{"formula": "Hg4Po3Te", "sg": "P-43m, no. 215", "case": "(1 0 0) surface plane", "xc": "r²SCAN+rVV10", "specific surface energy [J m-2]": 0.21}
{"formula": "GeNb2O6", "sg": "Cc, no. 9", "case": "spin-restricted", "xc": "r2SCAN", "formation enthalpy [eV atom⁻¹]": -2.53}
{"formula": "tungsten diboride", "sg": "Pnma, no. 62", "xc": "r2SCAN", "bulk elastic modulus [GPa]": 289, "measured": "WB2 (P63/mmc): bulk modulus 349 GPa (powder, ultrasonic)"}
{"formula": "Cr6PdGa4", "sg": "I4/mmm, no. 139", "case": "(0 0 1) surface plane", "xc": "r2SCAN", "specific surface energy [J m-2]": 1.21}
{"formula": "molybdenum monoxide", "sg": "R3m, no. 160", "xc": "r2SCAN", "net spin moment [μ_B/atom]": 0.00}
{"formula": "Sc(AsF6)F2", "sg": "C2/c, no. 15", "xc": "r²SCAN+rVV10", "volume per atom [Å³ per atom]": 15.1}
{"formula": "BaIn", "sg": "Cmcm, no. 63", "case": "(0 1 0) surface plane", "xc": "PBEsol", "work function φ [eV]": 2.14}
{"formula": "La2FeNi9", "sg": "Immm, no. 71", "case": "transition: Curie", "xc": "r²SCAN linear response, Monte Carlo", "TC (linear response) [K]": 469}
{"formula": "Cu2O(SeO4)", "sg": "C2/c, no. 15", "xc": "r2SCAN", "net spin moment [μ_B/atom]": 0.00}
{"formula": "AgZn2InSe4", "sg": "I-4, no. 82", "case": "light: sun, lifetime: 1, gap: HSE06, bands: hse06", "xc": "a photovoltaic cell's simulation (drift-diffusion, with HSE06's gap and carriers and r²SCAN+rVV10's spectrum)", "photovoltaic efficiency η in sunlight [%]": 18.5, "open-circuit voltage under solar illumination [V]": 0.75, "Isc per watt of incident sunlight [mA/W]": 315, "fill factor (FF) under sunlight [%]": 78}
{"formula": "CdGeMoO6", "sg": "P3, no. 143", "xc": "r2SCAN", "calculated Eg [eV]": 2.39}
{"formula": "CaAuSb", "sg": "P63/mmc", "xc": "r²SCAN+rVV10", "ρ [g/cm^3]": 7.91, "formation energy ΔEcp relative to the most competing phases [meV/atom]": 10, "cohesive energy [eV atom⁻¹]": 3.84, "DOS(EF) [per eV per atom]": 0.04}